DFT results

Within DFT-r2SCAN, La2PtBi2 (P63/mmc, No. 194) is found to have a cell volume per atom of 30.9 Å³ per atom.
Hf3PtS4Te4 (P2/m, No. 10) (+3% (100) biaxial strain) was studied in r2SCAN+D3(BJ), where its cell volume per atom equals 27.4 Å³ per atom.
Ni8CuRhAl10 (I4/mmm, No. 139) (+3% (001) biaxial strain) was studied in DFT-PBEsol, where its cell volume per atom equals 12.3 Å³ per atom.
MgCdZn2O4 (Pm, No. 6) was studied in DFT-PBEsol, where its cell volume per atom equals 12.9 Å³ per atom.
MgTaPt6 (P4/mmm, No. 123) was studied in DFT-PBEsol, where its cell volume per atom equals 15.2 Å³ per atom.
C6H9N5Pd (P-1, No. 2) was studied in HSE06+D3(BJ), where its cell volume per atom equals 9.8 Å³ per atom. When it is measured, the volume is 10.02 Å³/atom (150 K, diffraction).
Within DFT-r2SCAN, Nb3Mn5Co3Ga (P3m1, No. 156) is found to have a cell volume per atom of 12.4 Å³ per atom.
Within DFT-PBEsol, Ti3Zn5 (Pmmm, No. 47) is found to have a cell volume per atom of 14.6 Å³ per atom.
Within DFT-r2SCAN, rock-salt tin telluride (Fm-3m, No. 225) (-1.6% [001] uniaxial strain) is found to have a cell volume per atom of 31.9 Å³ per atom. Measurements on unstrained SnTe (Fm-3m) find a volume of 31.55 Å³/atom (diffraction).
Rh3Au (Cmmm, No. 65) was studied in r2SCAN-L, where its cell volume per atom equals 15.0 Å³ per atom.
NaCaLuF6 (P3, No. 143) was studied in WC, where its cell volume per atom equals 11.9 Å³ per atom.
Within rev-vdW-DF2, Sb6S2Se2Te5 (C2/m, No. 12) is found to have a cell volume per atom of 30.1 Å³ per atom.
Within DFT-PBEsol, LiAgPb2S3 (Cm, No. 8) is found to have a cell volume per atom of 22.8 Å³ per atom.
Within rev-vdW-DF2, SnIn4Te7 (P-3m1, No. 164) (remark: doubtful: two programs disagree under rev-vdW-DF2) is found to have a cell volume per atom of 31.3 Å³ per atom.
rock-salt neptunium monosulfide (+2.4% (001) biaxial strain) was studied in DFT (LDA), where its cell volume per atom equals 20.2 Å³ per atom.
Within DFT-r2SCAN, LiCa2AgCl6 (R3) (+1% biaxial strain in the (0001) plane) is found to have a cell volume per atom of 24.7 Å³ per atom.
Within OFR2, CoIn2 (Fm-3m) is found to have a cell volume per atom of 19.0 Å³ per atom. As measured, CoIn2 (Fddd) has a volume of 18.46 Å³/atom (diffraction).
C4H16Cl4FeN2 (P21/c) (at 0.5 GPa) was studied in rVV10, where its cell volume per atom equals 10.7 Å³ per atom. When C4H16Cl4FeN2 (P21/c) at ambient pressure is measured, the volume is 11.92 Å³/atom (173 K, diffraction).
Within SCAN+rVV10, W (Im-3m) is found to have a cell volume per atom of 15.6 Å³ per atom. In the lab, W (Im-3m) shows a volume of 15.85 Å³/atom (298 K, diffraction).
CaZn7O12 (Im-3, No. 204) was studied in DFT-r2SCAN, where its cell volume per atom equals 10.3 Å³ per atom.
Within SCAN+rVV10, GaSeF (C2/m, No. 12) is found to have a cell volume per atom of 19.0 Å³ per atom.
Within DFT-HSE06, Mo4Mn5CrCo2 (C2/m) is found to have a cell volume per atom of 11.9 Å³ per atom.
Hg2WMoN4 (P-6m2) was studied in SCAN+rVV10, where its cell volume per atom equals 12.8 Å³ per atom.
Within SevenNet-0 (machine-learned potential), Sc3InO (Pm-3m) (+1.5% uniaxial strain along [111]) is found to have a cell volume per atom of 17.7 Å³ per atom.